Simulation summary

WNi2Si3 (space group Pmc21) / r2SCAN meta-GGA / volume 12.8 Å³ per atom
Co4 Ni5 Pt1 (space group C2/m, monoclinic) / SevenNet-0 (machine-learned potential) / volume 11.4 Å³ per atom
N2 Nb1 Y1 (space group P3m1, trigonal), P3m1-ordered, unlike-pair fraction 12% / DFT (PBEsol) / volume 12.1 Å³ per atom
Mo8 V1 (space group I4/mmm, tetragonal), +0.8% equibiaxial strain in (001) / BEEF-vdW / volume 15.8 Å³ per atom
Ge6 S1 Se6 Sn1 (space group R3m, rhombohedral) / DFT (PBEsol) (remark: doubtful: it relaxed to a cell whose proportions differ from the given one's by over 8%) / volume 22.1 Å³ per atom
Cu5 Sc1 (space group F-43m, cubic) / r2SCAN+SOC / volume 13.2 Å³ per atom
Ga1 S4 Sb3 Te2 (space group Cm, monoclinic) / DFT (PBEsol) / volume 31.2 Å³ per atom
Hf1 Si1 V1 (space group P-62m, hexagonal) / optPBE-vdW / volume 16.2 Å³ per atom
C7H6ClNO2 (space group P-1, triclinic), at 3 gigapascals / HSE06+D3 / volume 9.1 Å³ per atom [experiment: C7H6ClNO2 (P-1) at ambient pressure: volume = 10.99 Å³/atom (293 K, diffraction)]
Al5 Rh1 Zr1 (space group P4/mmm, tetragonal), -2.4% equibiaxial strain in (100) / SevenNet-l3i5 (machine-learned potential) / volume 16.9 Å³ per atom
Cd5Zn2S6Se (space group R3m), -3% uniaxial strain along [0001] / Stillinger-Weber (force field) / volume 23.4 Å³ per atom
Cd2 Hg1 S2 Te1 (space group Cm, monoclinic) / PET-MAD-S 1.6 (machine-learned potential) / volume 28.6 Å³ per atom
Cu3 S1 Se3 V1 (space group R3m, rhombohedral) / r2SCAN meta-GGA / volume 21.1 Å³ per atom
Al1 Fe1 Si1 (space group I4mm, tetragonal) / DFT-LDA / volume 11.7 Å³ per atom
SnPt2S3Se3 (space group P3m1), -2.4% biaxial strain in the (0001) plane / PET-OMat-S+D3(BJ) (machine-learned potential) (remark: doubtful: it relaxed to a cell whose proportions differ from the given one's by over 8%) / volume 19.8 Å³ per atom
Al1 Cu2 Ti1 (space group P4/mmm, tetragonal), P4/mmm-ordered, unlike-pair fraction 67% / SevenNet-l3i5 (machine-learned potential) / volume 13.8 Å³ per atom [experiment: Al1 Cu2 Ti1 (Fm-3m): volume = 13.66 Å³/atom (diffraction)]